Computed values

Sc4C3N (#221) by MACE-MPA-0 (machine-learned potential) -> average volume per atom 12.6 Å^3/atom
Ga2NP (11-20) surface (#156), 3.6-Å-thick slab by GGA-PBE -> surface formation energy 0.24 J m⁻²
ordered Sn0.125Ge0.125Si0.75 (#111), indium substitutional on tin, substituted fraction x = 1/4 by GGA-PBEsol -> energy of substitution 0.68 eV
NaCoF4 (010) surface (#65), 3.6-Å-thick slab by PBEsol+U -> magnetization M 0.67 μ_B/atom
ordered Sc0.625Al0.375N (#187), neutral missing nitrogen atom (site 2 of 5), supercell size: 48 atoms, reference: pure elements by r²SCAN -> formation energy E_f 4.48 eV
ZnSiN2 (#156), neutral missing silicon atom, supercell of 36 atoms by PBE+D3(BJ) (remark: doubtful: the moment doesn't fit the electron count, so bands are partly filled on this k-mesh) -> net spin magnetic moment per cell 2.222 μ_B, largest atomic spin magnetic moment 1.018 μ_B
ordered Mg0.2Hg0.2Zn0.6S (11-20) surface (#160), 7.8-Å-thick slab by PET-OMAD-S (machine-learned potential) -> surface formation energy 0.41 J m⁻²
PbSn4Se5 (100) surface (#139), 8.6-Å-thick slab by LDA -> electron affinity 4.10 eV
LaNiSi (#109) by GGA-PBE -> lattice parameter along the a axis 4.190 Å, lattice constant c 14.02 Å, ρ_calc 6.090 g cm⁻³, ⟨d_NN⟩ 2.607 Å, minimum nearest-neighbour distance 2.371 Å; vs experiment: a = 4.178, c = 14.066 Å (powder XRD)
AlAg3 (#221) by GGA-PBE -> density of states within about 0.4 eV of the Fermi energy 0.319 states/eV per atom
MoFePt2 (#123) by GGA-PBE -> density of states within about 0.2 eV of the Fermi energy 0.609 states/eV per atom, average electron speed at the Fermi level 4.542 10⁵ m/s, electron spin polarization in an energy window around E_F -29.88 %, largest atomic spin magnetic moment 2.957 μ_B
ordered Mg0.5Cd0.5Sn0.5Ge0.5O3 (#146) by GW (G0W0@PBE) -> theoretical electronic band gap 3.12 eV